barium silver tin sulfide (BaAg2SnS4) [I222] by r2SCAN+D3 => formation energy per atom -0.93 eV/atom
rubidium copper titanium sulfide (Rb2Cu2TiS4) [P4_2/mcm] by r²SCAN => formation energy per atom -1.25 eV/atom
L12 Pt3Sc [Pm-3m] by vdW-DF3-opt2 => formation energy per atom -1.08 eV/atom; vs measured: formation enthalpy -380 kJ/mol, or -0.98 eV/atom
lanthanum osmium antimonide (LaOs4Sb12) [Im-3] by vdW-DF2 => formation energy per atom -0.05 eV/atom
chalcopyrite AgAlS2 by vdW-DF-cx => formation energy per atom -0.77 eV/atom
delta-MoN [P63mc] by PBE0 => formation energy per atom -0.39 eV/atom; vs measured: MoN (phase not stated): formation enthalpy -70 kJ/mol
rhombohedral BiI3 [R-3] by BEEF-vdW => formation energy per atom -0.49 eV/atom; vs measured: formation enthalpy -150 kJ/mol (298 K)
MoO7SeZn2 [P2_1] by r²SCAN => formation energy per atom -1.63 eV/atom
FeSO4 [Pnma] by revPBE => formation energy per atom -1.07 eV/atom; vs measured: FeSO4 (phase not stated): formation enthalpy -928.4 kJ/mol (298 K)
trirutile NiO6Ta2 by r2SCAN+D4 => formation energy per atom -2.73 eV/atom
NaCl-type NTh by r2SCAN+rVV10, corrected for spin-orbit coupling => formation energy per atom -1.79 eV/atom; vs measured: formation enthalpy -90.6 kcal/mol (298 K, derived using literature Th3N4 formation enthalpy and assumed heat capacity change, N2 equilibrium pressure)
BiCdClO2 [P2_1/m] by HSE => formation energy per atom -1.22 eV/atom
InKO6Te2 [Pnma] by r²SCAN => formation energy per atom -1.51 eV/atom
marokite (CaMn2O4) by vdW-DF3-opt2 => formation energy per atom -2.32 eV/atom
h-InO3Y by r2SCAN0 => formation energy per atom -2.89 eV/atom
tetragonal BaC2 [I4/mmm] by r2SCAN+D4 => formation energy per atom -0.07 eV/atom; vs measured: formation enthalpy -74.9 kJ/mol (298.15 K)